Calculated properties

At the r²SCAN level, cubic NaMgH3 shows a ΔEf of -0.28 eV/atom. In the lab, NaMgH3 (Pnma) shows a formation enthalpy of -145 kJ/mol, or -0.301 eV per atom (from hydrogen's equilibrium pressures).
According to r²SCAN, V2CAs MAX phase has a ΔEf of -0.62 eV/atom.